Calculated properties

Task: estimate the HSE06+D3 result for C6Cl4O2 (P21/c).
Answer: shortest distance from Cl to its first shell of neighbours 1.683 Å and longest distance from Cl to its first shell of neighbours 1.685 Å

Task: estimate the LDA result for Au₄CaP₂ (Cmmm, #65).
Answer: density of states within about 0.2 eV of the Fermi level 0.223 states/eV per atom

Q: What does v2-sregTM give for Co₂Ge₃Ir₅Si (P3m1, #156)?
A: The density of states within about 0.4 eV of the Fermi level is 0.679 states/eV per atom.

Q: What does LDA (VWN) give for Co₅Ir₄Ni (P6̄m2, #187)?
A: The density of states within about 0.2 eV of the Fermi level is 1.115 states/eV per atom, the spin polarisation near the Fermi level is -21.60 % and the largest spin moment on one atom is 1.682 μB.

Task: estimate the LAK result for Ba₂S₆SnW (Pmn2₁, #31) (remark: doubtful).
Answer: electron effective mass 1.04 m_e

Q: What does vdW-DF give for HgMgS₂ (R3m, #160)?
A: The volume is 26.1 Å³/atom.

Q: What does HSE06 give for cubic CaO₃Si perovskite?
A: The volume is 9.1 Å³/atom.
Experimentally, CaO3Si (P-1) has a volume of 12.18 Å³/atom (diffraction).

Task: estimate the HSE06 result for rutile F₂Mg (P4₂/mnm, #136) (+2% biaxial strain in the (110) plane).
Answer: computed band gap 9.22 eV
Experimentally, unstrained F2Mg (P42/mnm) has a band gap of 12.4 eV (reflectance).

Q: What does PBEsol give for FeMn₅Pd₂ (I4/mmm, #139) (at 1.5 GPa) (remark: doubtful)?
A: The density of states within about 0.2 eV of the Fermi level is 1.270 states/eV per atom, the spin polarisation near the Fermi level is 13.23 % and the largest spin moment on one atom is 1.950 μB.

Task: estimate the PET-MAD-S 1.6 (machine-learned potential) result for delta-CW (-1.2% uniaxial strain along [1-100]).
Answer: energy relative to the unstrained cell 2.488 meV/atom and uniaxial stress, positive in tension -6.267 GPa

Task: estimate the PBEsol+DMFT result for Sb₃Se₈V (R3̄m, #166).
Answer: largest lasting moment of a d shell in the paramagnet 1.717 μB and largest instantaneous moment of a d shell 2.348 μB

Task: estimate the WC result for CsInS₂ (R3̄m, #166) (remark: doubtful).
Answer: hole mass (harmonic mean over directions) 0.701 m_e

Task: estimate the HSE06 result for Pt3CuAl2 (P3m1).
Answer: elastic constant C33 315.9 GPa, elastic constant C44 54.13 GPa, Poisson's ratio (Hill average) 0.368, longitudinal speed of sound in a polycrystal 4.223 km/s, transverse speed of sound in a polycrystal 1.929 km/s and elastic Debye temperature 265.2 K

Task: estimate the SevenNet-l3i5 (machine-learned potential) result for CuFe₇ (Fm3̄m, #225) (remark: without LO-TO splitting).
Answer: highest zone-center phonon 275 cm-1

Task: estimate the r2SCAN+SOC result for OPRuY (P4/nmm, #129) (-1% biaxial strain in the (001) plane).
Answer: density of states within about 0.2 eV of the Fermi level 0.265 states/eV per atom

Q: What does rVV10 give for C₂H₂N₂S (Pnma, #62) (at 4 GPa) (remark: without LO-TO splitting)?
A: The highest zone-center phonon is 3401 cm-1.

Task: estimate the PBEsol+DMFT result for HfSe₆VZr (P312, #149).
Answer: computed band gap 0.00 eV

Task: estimate the PET-OMat-S (machine-learned potential) result for Co₄IrRhSi₂ (P4̄m2, #115) (remark: without LO-TO splitting).
Answer: highest zone-center phonon 305 cm-1

Q: What does PET-OMat-S (machine-learned potential) give for AsMg₂N₃ (Cmc2₁, #36) (+2.25% shear strain between [100] and [001])?
A: The energy relative to the unstrained cell is 1.536 meV/atom and the shear stress is 1.748 GPa.

Task: estimate the PET-OMat-S (machine-learned potential) result for InAl3N3As (Cm).
Answer: shear modulus (Hill average) 27.85 GPa, Young's modulus (Hill average) 72.56 GPa, Poisson's ratio (Hill average) 0.302, longitudinal speed of sound in a polycrystal 5.069 km/s, transverse speed of sound in a polycrystal 2.697 km/s and elastic Debye temperature 349.3 K

Q: What does r2SCAN give for Gd2BiO2 (I4/mmm) (+3% shear strain between [001] and [100])?
A: The magnetic moment is 2.80 μB/atom.

Task: estimate the LAK result for an isolated sheet of SbScSe₃ (remark: doubtful).
Answer: ionization potential 6.71 eV

Q: What does HSE06 give for rhombohedral FeLaO₃ (+2% uniaxial strain along [11-20])?
A: The largest spin moment on one atom is 4.064 μB.
In the lab, unstrained FeLaO3 (Pnma) shows an ordered moment of 4 μB (for Fe, 290 K, neutron powder diffraction).

Q: What does PBEsol give for Ca₂O₈Si₃ (C2/m, #12) (+0.5% biaxial strain in the (001) plane)?
A: The onset of strong absorption (10 per μm) is 6.175 eV, the reflectance at 589 nm is 9.141 %, the refractive index at 589 nm is 1.867, the extinction coefficient at 589 nm is 0.000, the refractive index at 193 nm is 2.216 and the extinction coefficient at 193 nm is 0.181.